## CrAs (space group Pnma)
DFT-r2SCAN results
heat of formation: -0.4 eV per atom

## Mn$_3$Sn (space group P6$_3$/mmc, No. 194)
BLYP results
atomic volume: 15 Å^3/atom
lab value: volume 15.77 Å³/atom (diffraction)

## rock salt LiCl (space group Fm$\bar{3}$m, No. 225), on the r2SCAN structure
G0W0@HSE06 results
calculated min. direct gap: 9.71 eV
lab value: band gap 9.4 eV (rock salt, mostly low-temperature values)

## rock-salt CsF (space group Fm-3m)
RPBE results
unit-cell parameter a: 6.325 Å
lab value: a = 6.02 Å (293 K)

## GaNb$_4$S$_8$ (space group F$\bar{4}$3m, No. 216)
revPBE results
atomic volume: 20 Å^3/atom
lab value: volume 19.15 Å³/atom (50 K, diffraction)

## Na$_2$ZnGe$_2$S$_6$ (space group Cc, No. 9)
DFT-PBE results
remark: it relaxed far from the starting structure
calculated E$_{gap}$: 2.2 eV
lab value: band gap 3.25 eV

## CaTe2O5 (space group P21/c)
DFT-PBEsol results
unit-cell parameter a: 9.403 Å
lattice constant b: 5.693 Å
c: 11.032 Å
lattice angle β: 114.88 °

## orthorhombic OsB$_2$
revTPSS results
bulk modulus K: 335 GPa
lab value: bulk modulus 365 GPa (X-ray diffraction under pressure)

## high-temperature Ru$_2$Ge$_3$
BLYP results
heat of formation: -0.2 eV per atom

## CsCl-type HfCo
r2SCAN0 results
net spin moment: 0.5 μB/atom

## PbTaSe$_2$ (space group P$\bar{6}$m2, No. 187)
DFT-HSE06 results
Debye temperature T$_D$: 189 K
lab value: Debye temperature 161 K (from the low-temperature heat capacity, on a single crystal)

## zinc blende CuCl, on the r2SCAN structure
DD-r2SCANH with spin-orbit coupling results
calculated E$_{gap}$: 3.0 eV
lab value: band gap 3.39 eV (γ)

## rock salt RbI
vdW-DF2 results
calculated E$_{gap}$: 3.4 eV
lab value: band gap 6.1 eV (rocksalt)

## CdIn$_2$S$_4$ (space group Fd$\bar{3}$m, No. 227)
r2SCAN0 results
calculated min. direct gap: 3.49 eV
lab value: smallest direct gap 2.47 eV (300 K, photovoltaic effect)

## cubic SrTiO$_3$ (space group Pm$\bar{3}$m, No. 221)
PBE0 results
heat of formation: -3.3 eV per atom
lab value: formation enthalpy -1672.4 kJ/mol (298 K)

## pyrite-type MnTe$_2$ (space group Pa$\bar{3}$, No. 205)
PBE0 results
atomic volume: 28 Å^3/atom
lab value: volume 27.89 Å³/atom (diffraction)

## zircon-type ZrSiO$_4$
DFT-PBEsol results
remark: of the electrons alone, at long wavelengths
index of refraction (n): 2.05
optical birefringence: 0.0554
lab value: refractive index 1.94 (zircon, at 589 nm, mean over optical directions), size of the birefringence 0.06 (zircon, single crystal, at 589 nm)

## otavite (CdCO3) (space group R-3c)
B3LYP results
bulk modulus K: 95 GPa
lab value: bulk modulus 97 GPa

## wurtzite ZnS (space group P63mc)
PBE0 results
elastic stiffness c33: 145 GPa
elastic stiffness c44: 29.3 GPa
elastic stiffness c66: 33.8 GPa
lab value: C33 138 GPa (single crystal, ultrasonic), C44 28.6 GPa, C66 32.4 GPa

## Be4Si2O7(OH)2 (space group Cmc21)
optB86b-vdW results
unit-cell parameter a: 8.720 Å
lattice constant b: 15.175 Å
c: 4.578 Å
lab value: a = 8.713, b = 15.268, c = 4.568 Å (diffraction, on the paper's own axes)

## rutile MgF$_2$, on the r2SCAN structure
DFT-PBEsol results
remark: on the structure from r²SCAN, of the electrons alone, at long wavelengths
index of refraction (n): 1.43
optical birefringence: 0.0130
lab value: refractive index 1.39 (at 500 nm, wavelength approximate), size of the birefringence 0.012 (single crystal, green light, optically positive)

## perovskite KMgF$_3$ (space group Pm$\bar{3}$m, No. 221)
r2SCAN+rVV10 results
remark: without LO-TO splitting
highest-frequency Γ mode without LO–TO splitting: 491 cm⁻¹
lab value: highest zone-centre phonon 456.7 cm⁻¹ (single crystal, infrared reflectivity at room temperature)

## TaPt$_3$ (space group P2$_1$/m, No. 11)
r2SCANh results
unit-cell parameter a: 4.884 Å
lattice constant b: 5.548 Å
c: 9.299 Å
lattice angle β: 100.67 °

## B1 HfN
vdW-DF2 results
isotropic modulus of rigidity: 128 GPa
orientation-averaged Young's modulus: 326 GPa
orientation-averaged Poisson's ratio: 0.274
elastic stiffness c11: 497 GPa
elastic stiffness c12: 112 GPa
elastic stiffness c13: 112 GPa
lab value: shear modulus 202 GPa (cubic), Young's modulus 420 GPa (ceramic, 298 K, 5% porosity), Poisson's ratio 0.25 (cubic), C11 679 GPa (295 K, neutron scattering), C12 119 GPa (295 K, neutron scattering)